{"formula": "rhodium monotelluride", "sg": "P4/nmm, #129", "measured": "RhTe (P63/mmc): volume = 19.51 Å³/atom (diffraction)", "xc": "vdW-DF-cx", "volume per atom [Å3/atom]": 22.7}
{"formula": "RbSbS2", "sg": "C2/c", "measured": "RbSbS2 (P1): volume = 29.52 Å³/atom (diffraction)", "xc": "r2SCAN+rVV10", "volume per atom [Å3/atom]": 31.6}
{"formula": "magnesium ditelluride", "sg": "Pnnm, #58", "measured": "MgTe2 (Pa-3): volume = 28.89 Å³/atom (diffraction)", "xc": "HSEsol", "volume per atom [Å3/atom]": 29.4}
{"formula": "Ag3PSe4", "sg": "Cm, #8", "case": "non-spin-polarized", "xc": "r2SCAN+rVV10", "volume per atom [Å3/atom]": 23.9}